Computed values

When a neutral Au-on-Zn antisite in Au₄ZnGe (Fddd) (calculated in a cell of 36 atoms) is calculated with DFT (PBEsol), the D(E) averaged from about 0.4 eV below to about 0.4 eV above E_F is 0.366 states/eV per atom. We ran r²SCANh on wurtzite-derived Mg₂PN₃ and found that its calculated maximum bandgap in the neighbourhood of the Fermi energy is 5.100 eV and its calculated HOMO-LUMO gap is 5.100 eV. Measurements on Mg2PN3 (Cmc21) find a band gap of 5.3 eV (powder, N K-edge X-ray emission and absorption spectroscopy).